DFT-r2SCAN predicts that Ta2NbWC4 in P-6m2 (-2% biaxial strain in the (0001) plane) has a volume per atom of 10.9 A^3/atom. PET-OMat-S (machine-learned potential) gives TaNbN2 in Pmm2, No. 25 a volume per atom of 11.0 A^3/atom. DFT-r2SCAN gives B2SbAs in P-4m2, No. 115 a volume per atom of 15.9 A^3/atom. DFT-r2SCAN predicts that CdIn2GeO6 in P-6m2, No. 187 has a volume per atom of 13.1 A^3/atom. SevenNet-l3i5 (machine-learned potential) gives Ta2Co in I4/mcm, No. 140 (-2% (001) biaxial strain) a volume per atom of 15.3 A^3/atom. Experimentally, unstrained Ta2Co (I4/mcm) has a volume of 15.49 Å³/atom (diffraction). DFT-PBEsol gives In2AlGaO6 in R3 a volume per atom of 10.9 A^3/atom. DFT-PBEsol predicts that L12 Au3Ag in Pm-3m has a volume per atom of 16.9 A^3/atom. DFT (LDA) predicts that anatase-type zirconium dioxide (uniaxially strained by +3% along [001]) has a volume per atom of 14.0 A^3/atom. In the lab, unstrained ZrO2 (P21/c) shows a volume of 11.70 Å³/atom (diffraction). DFT-PBEsol gives La2Lu2N3F3 in Pm, No. 6 a volume per atom of 15.4 A^3/atom. PET-OMAD-S (machine-learned potential) gives Sn3Ge3N8 in Pm, No. 6 (+0.75% (001) biaxial strain) a volume per atom of 14.3 A^3/atom. optB88-vdW gives Nb2AsP in Imm2, No. 44 (uniaxially strained by +1.5% along [010]) a volume per atom of 17.2 A^3/atom. MACE-MPA-0 (machine-learned potential) gives SnSi4C2Ge3 in Cm (+2% biaxial strain in the (001) plane) a volume per atom of 18.1 A^3/atom.